First-principles data

NbGa3 (space group I4/mmm) was studied in r²SCAN, where its density of states within about 0.2 eV of the Fermi level equals 0.138 states/eV per atom. Co1 Ni1 Sn2 (space group Pnnm) was studied in r²SCAN, where its density of states within about 0.2 eV of the Fermi level equals 0.567 states/eV per atom. maricite-type sodium manganese(II) phosphate (-1.5% biaxial strain in the (100) plane) was studied in r²SCAN (remark: not the ground state), where its longest distance from P to its first shell of neighbours equals 1.556 Å and its strain normal to the (100) plane equals 1.609 %. Within GGA-PBEsol, a sheet of Hf3VSe8 (-0.8% biaxial strain in its plane) (remark: doubtful: the average over energy may be far from the value at the Fermi level itself, and can even change the other way) is found to have a density of states within about 0.2 eV of the Fermi level of 0.448 states/eV per atom. Co1 Ge1 Ni1 Si1 (space group P2_1) (-0.5% biaxial strain in the (010) plane) was studied in SevenNet-0 (machine-learned potential), where its energy relative to the unstrained cell equals 0.389 meV/atom and its mean in-plane stress, positive in tension equals -1.053 GPa. Ba2 O9 Sr1 Ti3 (space group P4mm) was studied in GGA-PBE, where its volume equals 13 Å³/atom. Within GGA-PBEsol, La1 Pt2 Zn1 (space group P4/mmm) is found to have an energy of formation of -0.7 eV/atom. In1 S2 Se2 Ta1 (space group Pm) (+1% biaxial strain in the (100) plane, other dimensions held) was studied in PET-MAD-S 1.6+D3(BJ) (machine-learned potential), where its lowest optical phonon at the zone centre (negative if imaginary) equals -52.60 cm⁻¹. When O3 V1 Y1 (low-temperature perovskite phase (below 75 K), Pnma) is measured, the ordered moment is 1.72 μB (single crystal, for V, neutron diffraction magnetic refinement). Within r²SCAN, O3 V1 Y1 (space group P6_3/mmc) is found to have a density of states within about 0.2 eV of the Fermi level of 0.304 states/eV per atom, a spin polarisation near the Fermi level of 99.07 % and a largest spin moment on one atom of 1.860 μB. TaSiC2 (space group P3m1) (-4.5% uniaxial strain along [11-20]) was studied in LDA, where its density of states within about 0.4 eV of the Fermi level equals 0.365 states/eV per atom, its energy relative to the unstrained cell equals 27.54 meV/atom and its uniaxial stress, positive in tension equals -16.77 GPa. Mo3 S8 W1 (space group Pmm2) (+3% biaxial strain in the (010) plane) was studied in optB86b-vdW, where its hole mass (harmonic mean over directions) equals 0.653 m_e. Within PET-OMat-S (machine-learned potential), chalcopyrite AgInSe2 (space group I-42d) (+1% biaxial strain in the (001) plane) is found to have a lowest optical phonon at the zone centre (negative if imaginary) of 30.29 cm⁻¹. B4 Pb1 Zn1 (space group Pmmm) was studied in r²SCAN, where its volume equals 12 Å³/atom. Within EAM (force field), Ag1 Fe1 (space group P4/mmm) (on the lattice of FePt) (remark: without LO-TO splitting) is found to have a top optical phonon of 291 cm-1. Within LDA, O9 Pb3 Sn1 Ti2 (space group Cm) (+1% uniaxial strain along [010]) is found to have a lattice constant b of 5.610 Å. A sheet of NaSbSeTe (+1.2% uniaxial strain along a shortest lattice vector) was studied in GGA-PBEsol, where its lattice constant a equals 4.278 Å, its lattice constant b equals 4.237 Å, its mean distance to the nearest neighbour equals 2.752 Å, its height between the outermost atoms equals 9.524 Å, its shortest distance from Na to its first shell of neighbours equals 3.010 Å and its longest distance from Na to its first shell of neighbours equals 3.271 Å. O4 S1 Zn2 (space group P2/c) was studied in MACE-MPA-0+D3(BJ) (machine-learned potential), where its volume equals 14 Å³/atom. W2TiReS8 (space group P3m1) (-1% uniaxial strain along [11-20]) was studied in PBE+D3(BJ), where its net moment equals 0.0 μB/atom. Within GGA-PBE, Te5 Tl2 (space group I4/m) is found to have an energy of formation of 0.0 eV/atom. V1 W1 (space group R-3m) was studied in r²SCAN (remark: doubtful: it includes the strain energy of another functional's geometry), where its energy of formation equals -0.1 eV/atom. Pb3 S2 Se1 (space group Immm) (+1.5% uniaxial strain along [100]) was studied in GGA-PBEsol, where its longest distance from Pb to its first shell of neighbours equals 3.048 Å and its mean transverse strain equals -0.482 %. Within revTPSS, InGa3AlSb5 (space group R3m) (-2% biaxial strain in the (0001) plane) is found to have an energy relative to the unstrained cell of 8.359 meV/atom and a mean in-plane stress, positive in tension of -2.244 GPa. Within WC, Al1 As2 Ga1 (space group P4/mmm) is found to have a density of states within about 0.2 eV of the Fermi level of 0.500 states/eV per atom and a mean Fermi velocity of 7.024 10⁵ m/s. Al1 Ga1 P1 Sb1 (space group Pmm2) was studied in HSE (remark: doubtful: the step to a band edge, which was taken from another method's bands, may not hold here), where its calculated smallest direct gap equals 1.028 eV.